ZrPdSi2 in R-3m, No. 166 by HSE06 -> theoretical band gap 0.0 eV
delafossite CuGaO2 in R-3m by AM05 -> theoretical band gap 1.0 eV; vs measured: band gap = 2.55 eV (powder, optical absorption)
YIn2GaN4 in Pm, No. 6 by HSE06 -> theoretical band gap 1.8 eV
chalcopyrite copper aluminium disulphide by HSE06 -> theoretical band gap 3.1 eV; vs measured: band gap = 3.5 eV (chalcopyrite, direct)
Bi2OS2 in P4/nmm, No. 129, +3% biaxial strain in the (001) plane by LDA -> theoretical band gap 0.8 eV; vs measured: unstrained Bi2OS2 (tetragonal layered, CeOBiS2 type, P4/nmm): band gap = 0.99 eV (powder, diffuse reflectance)
In3AlP3As in R3m, No. 160 by r2SCAN+D3(BJ)-ATM -> theoretical band gap 1.1 eV
Cs2MgPbTe4 in I-42m, No. 121 by rMS-RPBEl -> theoretical band gap 0.9 eV
LaAg2HgSi in I4mm, No. 107 by HISS -> theoretical band gap 0.0 eV
GaAl2N3 in I4/mmm, -2.4% biaxial strain in the (001) plane, other dimensions held by ωB97X -> theoretical band gap 9.4 eV; vs measured: GaAl2N3 (alloy, P63mc): band gap = 4.87 eV (film, optical transmittance and reflectance)
Pd9AlIn2 in Immm, No. 71, +0.8% biaxial strain in the (001) plane by r2SCAN -> theoretical band gap 0.0 eV
V2AlC MAX phase in P63/mmc, +4.5% uniaxial strain along [1-100] by HSE06 -> theoretical band gap 0.0 eV; vs measured: unstrained V2AlC (MAX phase, P63/mmc): band gap = 0 eV (a metal, no gap)
Ba2SrCd2 in P-3m1, No. 164, on the lattice of Ba2SrIn2 by AM05 -> theoretical band gap 0.0 eV
Li2ZnSiTe4 in I-42m, No. 121 by HSE06 -> theoretical band gap 1.8 eV
BaSr3H6Br2 in Cm, No. 8 by optPBE-vdW -> theoretical band gap 2.4 eV
Ru5Ni in P-6m2, No. 187, at 20 GPa by r2SCAN -> theoretical band gap 0.0 eV
K2TiTeO6 in Fm-3m by DD-r2SCANH -> theoretical band gap 3.5 eV
Sr2AuSb in Fm-3m by GAM -> theoretical band gap 0.2 eV
Zr2AgAuZn2 in Amm2, No. 38 by HSE06 -> theoretical band gap 0.0 eV
4H-Ge in P63/mmc, -0.8% uniaxial strain along [11-20] by HSE06 -> theoretical band gap 0.6 eV
MgCd2AsClI2 in Pm, No. 6 by HSE06 -> theoretical band gap 1.8 eV
InAl4Sb4As in R3m by MS2 -> theoretical band gap 0.3 eV
fluorite-type PtSn2 in Fm-3m, No. 225, -2.4% biaxial strain in the (110) plane by HSE06 -> theoretical band gap 0.0 eV
CdHg3ZnS5 in R3m, No. 160 by evGW@r2SCAN -> theoretical band gap 0.9 eV
Sr3BN3 in P4/mmm, No. 123, on the lattice of Ca3BN3 by r2SCAN+SOC -> theoretical band gap 0.7 eV
Sr3OSe2 in P-3m1, No. 164, on the lattice of Sr3OS2 by LDA -> theoretical band gap 1.8 eV
Ir2Ag5 in C2/m, No. 12 by HSEsol+SOC -> theoretical band gap 0.0 eV
La2YLuO6 in P2_1/c, No. 14 by HSE06 -> theoretical band gap 6.4 eV
BaSnF6 (barium hexafluorostannate) in Fm-3m, No. 225 by HSE06 -> theoretical band gap 8.2 eV
Au2InAl3 in P-4m2 by optB88-vdW -> theoretical band gap 0.0 eV
TaNbAg in P4/nmm by PBEsol+DMFT -> theoretical band gap 0.0 eV
TiMoRuPt in Ama2, No. 40 by HSEsol+SOC -> theoretical band gap 0.0 eV
Pb2ScTaO6 (lead scandium tantalum oxide) in P4/mmm, No. 123, on the lattice of Pb2AlTaO6 by PBEsol -> theoretical band gap 1.6 eV